Calculated properties

We ran optB88-vdW on Ru5NbGe4 [P4/mmm] (remark: doubtful: it includes the strain energy of another functional's geometry) and found that its ΔHf is -0.06 eV/atom. We ran r2SCAN on Ta4Al23 [P63/mmc] (remark: without LO-TO splitting) and found that its highest phonon wavenumber at q = 0 (without LO–TO splitting) is 436 cm-1. When TaAs (tantalum arsenide) [Cmcm] is calculated with SevenNet-0 (machine-learned potential), the GH is 52.72 GPa, the VRH-averaged elastic modulus E is 144.3 GPa, the polycrystalline Poisson's ratio ν (Hill average) is 0.369, the longitudinal acoustic velocity (polycrystalline average) is 4.545 km/s, the vt (polycrystal) is 2.072 km/s and the elastic Debye temperature θD is 268.9 K. When GaY3O6 [Cmc2_1] (+1% biaxial strain in the (001) plane) is calculated with HSE06, the average volume per atom is 13.4 Å³ per atom. We ran DD-RSH-CAM on SnHfBa3O7 [I4mm] and found that its calculated minimum direct energy gap is 5.967 eV. When AuW3 [Pm-3n] (-0.8% uniaxial strain along [111]) is calculated with EAM (force field), the average volume per atom is 17.0 Å³ per atom. When AgLuBaS3 [Cmcm] (+0.5% biaxial strain in the (001) plane) is calculated with r2SCAN, the orientationally averaged effective hole mass (harmonic average) is 0.611 m₀, the E_strained − E_unstrained is 0.352 meV/atom and the average in-plane stress (tensile positive) is 0.610 GPa. We ran rVV10 on BiOF (bismuth oxide fluoride) [R-3m] (+1.5% shear strain between [1-100] and [0001]) and found that its E_strained − E_unstrained is 0.399 meV/atom and its τ is 0.541 GPa. When Bi2Sc2Rb2S [I4/mmm] is calculated with HSE06 (remark: doubtful: it includes the strain energy of another functional's geometry), the ΔHf is -1.10 eV/atom. We ran rev-vdW-DF2 on Al3In3S2Te4 [Cm] (on the lattice of In3Ga3S2Te4) and found that its electron effective mass is 0.24 m₀. When Al2HgO4 [P-42m] is calculated with MS-PBEl (remark: doubtful), the orientationally averaged effective hole mass (harmonic average) is 3.245 m₀. When C16H11IO [P1] (at 1 GPa) is calculated with GLLB-SC (remark: doubtful), the orientationally averaged effective hole mass (harmonic average) is 2.727 m₀. We ran r2SCAN on Al4Ni2PtW [R3m] and found that its density is 9.434 g/cm3, its average nearest-neighbor distance ⟨dNN⟩ is 2.517 Å, its lattice parameter along the a axis is 4.197 Å, its lattice parameter c is 20.92 Å and its average W-site bond length (14 nearest neighbors) is 2.790 Å. We ran SevenNet-0 (machine-learned potential) on Ni3Cu5 [Cmmm] and found that its average volume per atom is 11.4 Å³ per atom. When TiRu4Nb3 [I4/mmm] is calculated with PBEsol, the stiffness matrix element C33 is 329.8 GPa, the stiffness matrix element C44 is 80.62 GPa, the polycrystalline Poisson's ratio ν (Hill average) is 0.351, the longitudinal acoustic velocity (polycrystalline average) is 5.989 km/s, the vt (polycrystal) is 2.865 km/s and the elastic Debye temperature θD is 387.7 K. We ran PBEsol on Zr3Ti3N [P1] (at 3 GPa) and found that its average volume per atom is 17.0 Å³ per atom. We ran PBEsol on AuPd5C2 [C2] (on the lattice of NiPd5C2) and found that its DOS near EF (about ±0.2 eV) is 0.315 states/eV per atom. When fcc copper (+1.5% uniaxial strain along [001]) is calculated with PBEsol, the average volume per atom is 11.5 Å³ per atom. As measured, unstrained Cu (Fm-3m) has a volume of 11.81 Å³/atom (diffraction). We ran r2SCAN on Ti2Pb2O5 [P4/mmm] and found that its average volume per atom is 13.9 Å³ per atom. We ran PET-MAD-S 1.6 (machine-learned potential) on AlRuZr4C2 [P-6m2] (at 4 GPa) and found that its average volume per atom is 16.1 Å³ per atom. We ran PBEsol on Ag8In [I4/mmm] and found that its ΔHf is -0.03 eV/atom. When Pd2Fe7 [P-3m1] is calculated with PBEsol, the DOS near EF (about ±0.2 eV) is 0.966 states/eV per atom, the degree of spin polarisation around EF is -69.63 %, the largest on-site spin moment is 2.776 μ_B, the magnetocrystalline anisotropy energy E_MCA (positive favors an easy axis) is -0.017 meV/atom, the K_MCA (> 0 for an easy axis) is -0.222 MJ/m³ and the orbital magnetic moment μL of the most magnetic species is 0.052 μ_B. We ran PBEsol on MgLi3 [Fm-3m] and found that its bulk modulus B is 19 GPa. We ran PBEsol on an atomically thin sheet of AmOBr (americium oxybromide) (remark: doubtful) and found that its workfunction is 5.28 eV.